Simulation summary

[PBE] SiC in Cm: density of electronic states g(E) within roughly 0.2 eV on either side of the Fermi level = 0.110 states/eV per atom
[LDA] BiTaTe4 in P-6m2: density of electronic states g(E) within roughly 0.2 eV on either side of the Fermi level = 0.900 states/eV per atom
[PBE+D3(BJ)] Sn3S4Se2 in #164, biaxial ε∥ = +1.5%, (0001) plane: mean atomic volume = 23.8 Å³ per atom
[MACE-MPA-0 (machine-learned potential)] ZrNbO4 in #4: VRH shear modulus G = 70.60 GPa, Hill-averaged Young's modulus = 185.1 GPa, isotropic Poisson ratio (VRH) = 0.311, longitudinal sound velocity vl (polycrystalline) = 6.606 km s⁻¹, isotropic aggregate VS = 3.458 km s⁻¹, Debye temperature (elastic) = 508.3 K
[PBEsol] Nb in #229: density of electronic states g(E) within roughly 0.2 eV on either side of the Fermi level = 1.467 states/eV per atom, mean Fermi velocity ⟨vF⟩ = 5.752 10⁵ m/s, VRH shear modulus G = 33.29 GPa, Hill-averaged Young's modulus = 94.16 GPa, c11 = 270.2 GPa, c12 = 140.0 GPa; vs measured: shear modulus 37.3 GPa (293 K), Young's modulus 104.9 GPa (bcc), C11 246.5 GPa (bcc, single crystal, 300 K, adiabatic), C12 134.7 GPa (bcc, single crystal)
[PBE0+D3(BJ)-ATM] ordered Mg0.75Zn0.25O in #123: computed direct band gap = 6.057 eV
[HSE06] Ga2Al3P2As3 in #44: computed direct band gap = 2.129 eV
[PW91] Ta2Cu in #123: incompressibility = 175 GPa
[PBEsol] HfZr2Se6 in #139 (remark: doubtful): density of electronic states g(E) within roughly 0.2 eV on either side of the Fermi level = 0.379 states/eV per atom
[LDA] CuGaO2 in #33: enthalpy of formation = -1.37 eV/atom
[PBE+D3(BJ)] ordered MoS1.5Te0.5 in #156, -0.75% [0001] uniaxial strain (remark: without LO-TO splitting): highest phonon wavenumber at q = 0 (without LO–TO splitting) = 452 cm^-1
[PET-MAD-S 1.6 (machine-learned potential)] Co3O4 in Fd-3m: mean atomic volume = 9.0 Å³ per atom; vs measured: volume 9.43 Å³/atom (296 K, diffraction)